Computed values

When FeAu2Ni [P4/mmm] is calculated with DFT (PBEsol) (remark: not the ground state), the energy of formation is 0.16 eV per atom.

We ran DFT (PBEsol) on a sheet of BiSbTe<sub>3</sub> and found that its electron affinity is 4.41 eV.

As measured, unstrained TiO2 (tetragonal) has a band gap of 3.1 eV. We ran PBE+U on TiO<sub>2</sub> [No. 152] ([11-20] axis strained uniaxially by +1%) and found that its theoretical band gap is 3.90 eV.

We ran r2SCAN meta-GGA on Sr2ZrHfO6 [P4/mmm] (remark: doubtful: it includes the strain energy of another functional's geometry) and found that its energy of formation is -3.66 eV per atom.

When HfZrNi<sub>2</sub>Si<sub>4</sub> [No. 6] ((001)-plane biaxial strain: +1.5%) is calculated with DFT-LDA, the volume is 13.8 Å³ per atom.

We ran SevenNet-l3i5+D3(BJ) (machine-learned potential) on Li<sub>2</sub>MgTa<sub>2</sub>O<sub>7</sub> [No. 139] and found that its lowest optical phonon at the zone centre (negative if imaginary) is -238.8 cm⁻¹.

When WZrSSe<sub>3</sub> [No. 156] is calculated with PBE+D3(BJ), the energy of formation is -0.91 eV per atom.

We ran DFT (PBE) on a sheet of WMoS<sub>4</sub> (uniaxial strain of -0.75% parallel to the shortest primitive vector) and found that its mean electron mass is 0.41 electron masses.

When SiO2 (P6222) is measured, the volume is 13.23 Å³/atom (diffraction). We ran r²SCAN+rVV10 on high quartz (SiO<sub>2</sub>) and found that its volume is 13.6 Å³ per atom.

We ran PBE0@PBE on Al<sub>2</sub>ZrO<sub>5</sub> [No. 63] (shear strain of +2.25% between the [100] and [001] directions) and found that its theoretical band gap is 7.50 eV.

When Hg<sub>2</sub>SSe [No. 115] ([001] axis strained uniaxially by +1%) is calculated with Stillinger-Weber (force field), the volume is 26.6 Å³ per atom.

When CsLaS<sub>2</sub> [No. 166] ((0001)-plane biaxial strain: +3%) is calculated with DFT (PBE) (remark: without LO-TO splitting), the top optical phonon is 226 cm⁻¹.